First-principles data

Heusler FeNi2Si [Fm-3m]; DFT-PBEsol; V/N 10.9 A^3/atom
alpha-CsCl [Pm-3m]; DFT-PBEsol; V/N 33.5 A^3/atom; vs experiment: volume = 35.04 Å³/atom (diffraction)